At the SevenNet-0 (machine-learned potential) level, Be4Te3O (No. 215) shows a volume per atom of 17.5 Å^3/atom.
At the DFT-HSE06 level, LaRhBiO6 (P312) shows a volume per atom of 14.3 Å^3/atom.
At the DFT-PBEsol level, Y3RuNi2 (No. 123) shows a volume per atom of 18.7 Å^3/atom.
At the DFT (LDA) level, LaAg2Al3 (P6/mmm) shows a volume per atom of 18.9 Å^3/atom.
According to SevenNet-0 (machine-learned potential), Sr2CuInO3S (P4/nmm) has a volume per atom of 16.7 Å^3/atom.
According to DFT-r2SCAN, GaAlTeSSe (P1) has a volume per atom of 26.6 Å^3/atom.
At the DFT-r2SCAN level, Mn3Fe2NiAl6 (Cmmm) (remark: doubtful) shows a volume per atom of 12.5 Å^3/atom.
At the WC level, Ca5Se4Te (I4/m) (-2% biaxial strain in the (001) plane) shows a volume per atom of 25.7 Å^3/atom.
At the DFT (LDA) level, ordered Sr0.5Ca0.5Br (No. 166) shows a volume per atom of 34.2 Å^3/atom.
At the MACE-MPA-0 (machine-learned potential) level, ScV2N2 (No. 71) shows a volume per atom of 11.5 Å^3/atom.
According to DFT-r2SCAN, Ag3Sc2InSe6 (No. 12) has a volume per atom of 26.9 Å^3/atom.
According to r2SCAN+D3(BJ), Cl (P21/c) has a volume per atom of 27.3 Å^3/atom. When Cl (Cmce) is measured, the volume is 29.12 Å³/atom (160 K, diffraction).
At the DFT-r2SCAN level, Ag2YBiTe4 (P2/m) shows a volume per atom of 29.5 Å^3/atom.
At the LC-ωPBE level, δ-TaNO ((001) in-plane biaxial strain of -1.5%) shows a volume per atom of 12.7 Å^3/atom. As measured, unstrained TaNO (P21/c) has a volume of 10.76 Å³/atom (diffraction).
At the DFT (LDA) level, B5P2AsBi2 (No. 5) (at 5 GPa) shows a volume per atom of 14.0 Å^3/atom.
At the PBE0 level, ordered Sn0.8Ge0.2Se (No. 166) shows a volume per atom of 26.2 Å^3/atom.